Simulation summary

Mo2BC in Cmcm; revTPSS; rigidity modulus μ of the isotropic aggregate: 201 GPa; aggregate Young's modulus: 502 GPa; Poisson's ratio (polycrystalline average): 0.252; elastic constant C11: 559 GPa; elastic constant C12: 212 GPa; elastic constant C13: 235 GPa; vs measured: Young's modulus 460 GPa (orthorhombic)
3R-silver indium oxide; RPBE; lattice constant a: 3.378 Å; unit-cell parameter c: 19.288 Å; vs measured: a = 3.277, c = 18.887 Å (3-layer polytype, powder XRD)
SiB6 in Pm-3m; DFT (r2SCAN); volume per atom: 10.1 Å3/atom; vs measured: volume 10.06 Å³/atom (diffraction)
C15 ZrFe₂ in No. 227; vdW-DF-cx; rigidity modulus μ of the isotropic aggregate: 72.8 GPa; aggregate Young's modulus: 191 GPa; Poisson's ratio (polycrystalline average): 0.313; elastic constant C11: 246 GPa; elastic constant C12: 133 GPa; elastic constant C13: 133 GPa; vs measured: shear modulus 73.9 GPa (polycrystal, sound velocities), Young's modulus 186 GPa (polycrystal, sound velocities), Poisson's ratio 0.26 (polycrystal, derived from the sound-velocity E and G of Okada et al.)
cadmium telluride; HSE06+D3; E_form: -0.47 eV per atom; vs measured: formation enthalpy -0.499 eV/atom
tetragonal Cr₅Ge₃ in No. 140; B3LYP; volume per atom: 16.3 Å3/atom
hcp technetium in No. 194; HSE06+D3; θ_Debye: 485 K; vs measured: Debye temperature 411 K (A3)
geversite (platinum diantimonide); DFT (PBEsol); lattice constant a: 6.463 Å; vs measured: a = 6.43 Å (cubic)
spinel CuV₂S₄; r2SCAN0; volume per atom: 17.9 Å3/atom
monoclinic tricalcium tungstate in No. 14; hybrid DFT (HSE06); E_form: -2.85 eV per atom; vs measured: formation enthalpy -2930.5 kJ/mol (298 K)
Heusler Ru2MnSi in Fm-3m; AM05; volume per atom: 12.4 Å3/atom
monoclinic CeMoO₄Cl in No. 7; r2SCAN+D4; lattice constant a: 9.536 Å; cell length b: 5.806 Å; unit-cell parameter c: 7.879 Å; interaxial angle β: 90.04 °